Computed values

ordered GeS0.25Se0.5Te0.25 [Cm] was studied in PBE, where its cell volume per atom equals 25.2 Å^3/atom.

LaRu3Pb2 [P6/mmm] was studied in SevenNet-l3i5 (machine-learned potential), where its cell volume per atom equals 21.5 Å^3/atom.

In the lab, unstrained GeS2 (I-42d) shows a volume of 22.88 Å³/atom (diffraction). GeS2 [I-42d] (+3% uniaxial strain along [110]) was studied in PET-OMat-S (machine-learned potential), where its cell volume per atom equals 26.0 Å^3/atom.

Experimentally, unstrained PtSe2 (P-3m1) has a volume of 20.18 Å³/atom (diffraction). 1T-PtSe2 [P-3m1] (-2% biaxial strain in the (0001) plane) was studied in optB88-vdW (remark: doubtful: it relaxed to a cell whose proportions differ from the given one's by over 8%), where its cell volume per atom equals 22.2 Å^3/atom.

Within r2SCAN+D3(BJ), ordered PtSSe0.5Te0.5 [C2/m] (-0.5% uniaxial strain along [010]) is found to have a cell volume per atom of 21.8 Å^3/atom.

NbSiC2 [P3m1] (P3m1 order with 38% unlike pairs) was studied in PBE, where its cell volume per atom equals 12.4 Å^3/atom.

Mg2PdZn [P4/mmm] (+0.5% uniaxial strain along [001]) was studied in revPBE, where its cell volume per atom equals 17.5 Å^3/atom.

Within PBEsol, Ti2HfCN2 [I4mm] is found to have a cell volume per atom of 10.3 Å^3/atom.